Simulation summary

When ZrS2 (P-3m1) is measured, the formation enthalpy is -135.3 kcal/mol (298 K).
Task: estimate the PBE result for 1T-ZrS2 [P-3m1].
Answer: enthalpy of formation -1.56 eV/atom

When EuMnO3 (Pnma) is measured, a = 5.866, b = 7.448, c = 5.34 Å (diffraction, on the paper's own axes).
Task: estimate the rev-vdW-DF2 result for EuMnO₃ [Pnma].
Answer: unit-cell edge length a 5.401 Å, cell length b 7.621 Å and c-axis length 5.393 Å

When MgTiO3 (R-3) is measured, the bulk modulus is 161 GPa (single crystal, high-pressure single-crystal X-ray diffraction).
Task: estimate the rVV10 result for geikielite (MgTiO3) [R-3].
Answer: K0 164 GPa

Q: What does rVV10 give for C15 NbCo₂ [Fd-3m]?
A: The Nb spin moment is 0.00 μB and the Co spin moment is 0.00 μB.

Task: estimate the PBE0 result for Re₃B [Cmcm].
Answer: enthalpy of formation -0.27 eV/atom

Task: estimate the r2SCAN result for C15 HfCo2 [Fd-3m].
Answer: magnetization M 0.68 μB per atom

Experimentally, SrSiO3 (C2/c) has a = 12.305, b = 7.129, c = 10.861 Å (single crystal, single-crystal diffraction, on the paper's own axes).
Task: estimate the rev-vdW-DF2 result for pseudowollastonite-type SrSiO₃.
Answer: unit-cell edge length a 12.345 Å, cell length b 7.151 Å, c-axis length 10.935 Å and β 111.53 deg

Q: What does PBE+D3 give for CaTe₂O₅ [P2₁/c]?
A: The optical dielectric constant is 3.93.

Experiment gives SnTe (Fm-3m) a zone-centre TO phonon of 3.2 meV (rock salt, 4 K).
Task: estimate the r2SCAN+D3 result for NaCl-type SnTe (remark: negative for an imaginary frequency, so the structure is unstable in this method).
Answer: zone-centre transverse optical phonon frequency -34.0 cm^-1

Experiment gives Cs3Sb2Br9 (P-3m1) an optical gap of 2.3 eV (powder).
Q: What does an optimally tuned hybrid with spin-orbit coupling give for Cs₃Sb₂Br₉ [P-3m1] (r2SCAN+rVV10 optimized structure)?
A: The calculated minimum direct energy gap is 3.06 eV.

In the lab, Bi4GeTe7 (P-3m1) shows a band gap of 0.21 eV (powder, temperature dependence of resistivity in the intrinsic region).
Task: estimate the B3LYP result for Bi4GeTe7 [P-3m1] (on the r2SCAN+rVV10 structure) (remark: it relaxed far from the starting structure).
Answer: calculated bandgap 1.31 eV

Task: estimate the rev-vdW-DF2 result for MnGa₄ [Im-3m] (remark: in its own antiferromagnetic order).
Answer: magnetization M 0.00 μB per atom

Experiment gives ZnS2 (Pa-3) a band gap of 2.7 eV.
Q: What does LC-ωPBE give for pyrite-type ZnS₂ (at the r²SCAN equilibrium geometry)?
A: The calculated bandgap is 7.39 eV.

In the lab, OsSe2 (Pa-3) shows a volume of 17.52 Å³/atom (diffraction).
Task: estimate the PBE0 result for OsSe₂ [Pa-3].
Answer: cell volume per atom 17.5 Å³/atom

Q: What does PBE give for GdPt₂ [Fd-3m]?
A: The Gd spin moment is 6.93 μB.

Task: estimate the BEEF-vdW result for NbS₂Cl₂ [C2/m].
Answer: enthalpy of formation -1.10 eV/atom

Q: What does vdW-DF2 give for K2CuGa3Se6 [C2/c]?
A: The enthalpy of formation is -0.83 eV/atom.

Q: What does r2SCAN give for Dy₃Ga₅O₁₂ garnet?
A: The optical dielectric constant is 3.85.

Task: estimate the B3LYP result for LiIn [Fd-3m].
Answer: θ_Debye 174 K

Q: What does r2SCAN0 give for YAB (YAl₃(BO₃)₄) [R32]?
A: The K0 is 216 GPa.

Q: What does BLYP give for Tl₂CeP₂S₇ [P2₁/c] (remark: it relaxed far from the starting structure)?
A: The calculated minimum direct energy gap is 0.34 eV.

Task: estimate the revPBE result for inverse Heusler Fe₂CoGa.
Answer: Fe spin moment 2.60 μB and Co spin moment 1.23 μB

Q: What does CAM-B3LYP give for NaInTe₂ [I4/mcm] (r2SCAN+rVV10 optimized structure)?
A: The calculated bandgap is 3.70 eV.

Task: estimate the r2SCAN, harmonic result for 9R-BaRuO₃ [R-3m] (remark: the same as without the splitting, since it is a metal in r²SCAN).
Answer: highest Γ-point phonon frequency including LO-TO splitting 640 cm^-1